DFT results

Task: estimate the DFT-r2SCAN result for Ba9La2Ti12O36 (space group P3m1, No. 156) (remark: without LO-TO splitting).
Answer: highest optical phonon frequency at Γ 801 cm⁻¹

Task: estimate the DFT-r2SCAN result for Mg3Al2Si3O12 (space group Ia-3d) (remark: without LO-TO splitting).
Answer: highest optical phonon frequency at Γ 1068 cm⁻¹

Task: estimate the r2SCANh result for K2CdSiTe4 (space group I-42m, No. 121) (remark: without LO-TO splitting).
Answer: highest optical phonon frequency at Γ 351 cm⁻¹

Q: What does PBE0 give for LuCdF5 (space group Cc, No. 9) (remark: without LO-TO splitting)?
A: The highest optical phonon frequency at Γ is 522 cm⁻¹.

Q: What does DFT-r2SCAN give for Sr2Ru2O7 (space group Cmc21, No. 36) (remark: without LO-TO splitting)?
A: The highest optical phonon frequency at Γ is 805 cm⁻¹.

Q: What does r2SCAN+rVV10 give for Sr2PaP3 (space group C2/c, No. 15) (remark: without LO-TO splitting)?
A: The highest optical phonon frequency at Γ is 310 cm⁻¹.

Task: estimate the r2SCAN+U result for Cu3Be2B6O14 (space group P-43m, No. 215) (remark: without LO-TO splitting).
Answer: highest optical phonon frequency at Γ 1363 cm⁻¹

Q: What does HSEsol give for RbLiMg7Te6Se2 (space group P3m1, No. 156) (remark: without LO-TO splitting)?
A: The highest optical phonon frequency at Γ is 366 cm⁻¹.

Task: estimate the r2SCAN+rVV10 result for Mg4MnTe4S (space group I-4, No. 82) (remark: without LO-TO splitting).
Answer: highest optical phonon frequency at Γ 317 cm⁻¹

Task: estimate the r2SCAN+rVV10 result for Pb4MgS5 (space group R-3m, No. 166) (remark: without LO-TO splitting).
Answer: highest optical phonon frequency at Γ 288 cm⁻¹

Q: What does DFT-r2SCAN give for MgZnO2 (space group Pmc21, No. 26) (remark: without LO-TO splitting)?
A: The highest optical phonon frequency at Γ is 558 cm⁻¹.

Task: estimate the DFT-r2SCAN result for GeSi2O6 (space group P212121, No. 19) (remark: without LO-TO splitting).
Answer: highest optical phonon frequency at Γ 1227 cm⁻¹

Task: estimate the DFT-r2SCAN result for zinc-blende GaAs (space group F-43m) (remark: without LO-TO splitting).
Answer: highest optical phonon frequency at Γ 265 cm⁻¹
In the lab, GaAs (F-43m) shows a highest zone-centre phonon of 269 cm⁻¹ (far-infrared ellipsometry).

Q: What does HSEsol give for MgZn2As2 (space group P-3m1) (remark: without LO-TO splitting)?
A: The highest optical phonon frequency at Γ is 245 cm⁻¹.

Q: What does DFT-r2SCAN give for CsNbWO6 (space group Cc, No. 9) (remark: without LO-TO splitting)?
A: The highest optical phonon frequency at Γ is 967 cm⁻¹.

Task: estimate the r2SCANh result for bismuth pyrotitanate (space group Cc, No. 9) (remark: without LO-TO splitting).
Answer: highest optical phonon frequency at Γ 777 cm⁻¹

Q: What does r2SCAN+rVV10 give for K3TaSeS3 (space group R3c, No. 161) (remark: without LO-TO splitting)?
A: The highest optical phonon frequency at Γ is 436 cm⁻¹.

Task: estimate the r2SCAN+rVV10 result for SrHgSiS4 (space group Pnn2, No. 34) (remark: without LO-TO splitting).
Answer: highest optical phonon frequency at Γ 568 cm⁻¹

Q: What does PBEsol+U give for Mn3TiO8 (space group P-1, No. 2) (remark: without LO-TO splitting)?
A: The highest optical phonon frequency at Γ is 785 cm⁻¹.

Task: estimate the r2SCAN+U result for Ca7Cr4O16(PO4)2 (space group P1, No. 1) (remark: without LO-TO splitting).
Answer: highest optical phonon frequency at Γ 1108 cm⁻¹

Task: estimate the DFT-r2SCAN result for Sc10TaNb9O40 (space group C2, No. 5) (remark: without LO-TO splitting).
Answer: highest optical phonon frequency at Γ 838 cm⁻¹

Task: estimate the DFT-PBEsol result for La2Ga3AlN6 (space group P1) (remark: without LO-TO splitting).
Answer: highest optical phonon frequency at Γ 708 cm⁻¹

Q: What does DFT-r2SCAN give for Na3Sm5Rh5Ta3O24 (space group P21/m, No. 11) (remark: without LO-TO splitting)?
A: The highest optical phonon frequency at Γ is 926 cm⁻¹.

Q: What does DFT-r2SCAN give for BaWO3F2 (space group Pm) (remark: without LO-TO splitting)?
A: The highest optical phonon frequency at Γ is 965 cm⁻¹.